Q: What does PBE+D3(BJ) give for SnS2 (I-42d)?
A: The calculated smallest direct gap is 1.636 eV.
Experiment gives SnS2 (P-3m1) a smallest direct gap of 2.88 eV (optical measurement).

Q: What does SevenNet-l3i5+D3(BJ) (machine-learned potential) give for rhombohedral GaInSe$_{2}$ (R3m)?
A: The lowest optical-branch frequency at the BZ center (negative for an imaginary mode) is 33.69 cm⁻¹.

Q: What does DFT (PBE) give for Zr5Te2Se2 (C2/m)?
A: The enthalpy of formation is -1.0 eV/atom.

Task: estimate the PET-OMat-S (machine-learned potential) result for HfNiSi (F-43m).
Answer: Hill shear modulus 94.20 GPa, isotropic Young's modulus in the Voigt–Reuss–Hill (VRH) scheme 236.1 GPa, single-crystal elastic constant C11 293.3 GPa, single-crystal elastic constant C12 92.72 GPa, single-crystal elastic constant C44 90.35 GPa and ν$_{VRH}$ 0.253

Q: What does SevenNet-l3i5 (machine-learned potential) give for hexagonal Ge$_{3}$Si$_{3}$N$_{8}$ (P$\bar{6}$)?
A: The mean atomic volume is 12 Å^3/atom.

Task: estimate the PET-OMAD-S (machine-learned potential) result for monoclinic InScN$_{2}$ (C2).
Answer: mean atomic volume 12 Å^3/atom

Task: estimate the DFT (PBEsol) result for Rb2MnTe2 (Ibam) (-0.75% biaxial strain in the (001) plane).
Answer: max. atomic spin moment m$_{s}$ 4.067 μ_B, strain-induced change in total energy 0.690 meV atom⁻¹ and average in-plane normal stress (+ tensile, − compressive) -0.280 GPa

Q: What does DFT (PBE) give for orthorhombic Zr$_{2}$PbBaO$_{6}$ (Pmm2) ([001]–[100] shear strain: +4.5%) (remark: doubtful)?
A: The hole effective mass (harmonic mean over directions) is 1.694 m0.

Q: What does r2SCAN meta-GGA give for an atomically thin sheet of ReS₄V (uniaxially strained by +4.5% along a shortest lattice vector)?
A: The VBM depth below vacuum is 5.7 eV.

Task: estimate the CHGNet 0.3.0 (machine-learned potential) result for rhombohedral strontium orthotellurate (Sr$_{3}$TeO$_{6}$) (R$\bar{3}$) (remark: without LO-TO splitting).
Answer: highest Γ-point phonon frequency 678 cm⁻¹

Q: What does DFT (PBE) give for cubic lanthanum oxide (Ia$\bar{3}$)?
A: The conduction-band effective mass is 0.67 m0.

Q: What does r2SCAN meta-GGA give for orthorhombic V$_{2}$MoNbSe$_{8}$ (Pmmm)?
A: The DOS near E$_{F}$ (about ±0.4 eV) is 0.650 states/eV per atom and the spin polarization near the Fermi level is 51.16 %.

Q: What does PBE+D3(BJ) give for 3R-MoS2 (R3m) (at 2 GPa) (remark: without LO-TO splitting)?
A: The highest Γ-point phonon frequency is 467 cm⁻¹.
When MoS2 (P63/mmc) at ambient pressure is measured, the highest zone-centre phonon is 470 cm⁻¹ (300 K, infrared reflectivity).

Task: estimate the rev-vdW-DF2 result for orthorhombic W$_{3}$NbS$_{8}$ (Imm2) ((010) plane strained biaxially by -1%).
Answer: DOS near E$_{F}$ (about ±0.4 eV) 0.285 states/eV per atom, strain-induced change in total energy 3.430 meV atom⁻¹ and average in-plane normal stress (+ tensile, − compressive) -2.862 GPa

Task: estimate the DFT (PBEsol) result for AgAlO2 (Pna21) (-2.4% biaxial strain in the (010) plane) (remark: doubtful).
Answer: relative permittivity ε$_{r}$ (electronic contribution, averaged over directions) 4.482 and static refractive index n(0) averaged over directions 2.117

Q: What does rSCAN give for trigonal titanium dioxide (TiO$_{2}$) (P3$_{1}$21) (+1% strain along the [0001] axis, no transverse cell relaxation) (remark: doubtful)?
A: The hole effective mass (harmonic mean over directions) is 1.721 m0.
When unstrained TiO2 (anatase, I41/amd) is measured, the hole mass is 0.8 m_e (298 K).

Task: estimate the DFT (PBE) result for orthorhombic gallium niobate (GaNbO$_{4}$) (Cmmm) ((001) plane strained biaxially by +0.5%).
Answer: strain-induced change in total energy 0.451 meV atom⁻¹ and average in-plane normal stress (+ tensile, − compressive) 1.607 GPa

Q: What does rev-vdW-DF2 give for Pb4Se3Te (P4mm)?
A: The calculated bandgap energy is 0.3 eV.

Task: estimate the MACE-MPA-0+D3(BJ) (machine-learned potential) result for rhombohedral phosphorus triiodide (PI$_{3}$) (R$\bar{3}$) (uniaxially strained by -1% along [1$\bar{1}$00]) (remark: doubtful: it relaxed to a cell whose proportions differ from the given one's by over 8%).
Answer: strain-induced change in total energy 0.426 meV atom⁻¹ and applied uniaxial stress (σ > 0 for tension) -0.425 GPa

Task: estimate the PET-OMat-S (machine-learned potential) result for CuBiF4 (R-3m).
Answer: mean atomic volume 15 Å^3/atom

Q: What does DFT (PBE) give for orthorhombic Pb$_{2}$SbVO$_{6}$ (Amm2)?
A: The lowest optical-branch frequency at the BZ center (negative for an imaginary mode) is -78.82 cm⁻¹.

Q: What does DFT (PBE) give for a freestanding sheet of ReMoSe$_{4}$ (in the MoReS$_{4}$ lattice)?
A: The electron work function is 4.2 eV.

Q: What does PBEsol+D3(BJ) give for trigonal Zn$_{2}$HgCdS$_{4}$ (P3m1) ((0001) plane strained biaxially by +3%)?
A: The hole effective mass (harmonic mean over directions) is 0.418 m0, the strain-induced change in total energy is 12.59 meV atom⁻¹ and the average in-plane normal stress (+ tensile, − compressive) is 2.965 GPa.

Task: estimate the DFT-LDA result for rhombohedral NiPtTe$_{2}$ (R3m) ((0001) plane strained biaxially by +1.5%).
Answer: calculated bandgap energy 0.0 eV

Task: estimate the r2SCAN meta-GGA result for Ru2Al3 (I4/mmm).
Answer: enthalpy of formation -0.8 eV/atom

Q: What does mBJ give for manganese titanate-I (remark: not the ground state)?
A: The max. atomic spin moment m$_{s}$ is 4.479 μ_B.
Experiment gives MnTiO3 (R-3) an ordered moment of 4.529 μB (for Mn, 5 K, neutron powder diffraction).

Task: estimate the DFT (PBEsol) result for trigonal calcium digermanide (CaGe$_{2}$) (P$\bar{3}$m1).
Answer: enthalpy of formation -0.5 eV/atom

Q: What does r2SCAN+rVV10 give for trigonal ReTaS$_{2}$Te$_{2}$ (P3m1) ((0001) plane strained biaxially by -1.5%)?
A: The calculated bandgap energy is 0.0 eV.

Task: estimate the DFT (PBEsol) result for Ti2CoNi3Si6 (Amm2) (+1% uniaxial strain along [001]).
Answer: mean atomic volume 14 Å^3/atom

Task: estimate the DFT (PBEsol) result for In (I4/mmm).
Answer: DOS near E$_{F}$ (about ±0.2 eV) 0.449 states/eV per atom, mean Fermi speed 15.10 10⁵ m/s, single-crystal elastic constant C11 52.82 GPa, single-crystal elastic constant C12 38.69 GPa, single-crystal elastic constant C13 42.18 GPa and single-crystal elastic constant C33 48.87 GPa
As measured, In (I4/mmm) has a C11 of 44.5 GPa (single crystal, 293 K), a C12 of 40 GPa (single crystal), a C13 of 40.5 GPa (single crystal, 293 K) and a C33 of 44.6 GPa (tetragonal, In type).

Task: estimate the LAK result for rhombohedral SnSiGe$_{2}$ (R3m) (remark: doubtful: it includes the strain energy of another functional's geometry).
Answer: E$_{rel}$ (reference: P3m1 ordering, 33% unlike pairs) 1.109 meV atom⁻¹

Task: estimate the PET-MAD-S 1.6+D3(BJ) (machine-learned potential) result for tetragonal CdCaF$_{4}$ (P4/nmm).
Answer: enthalpy of formation -3.1 eV/atom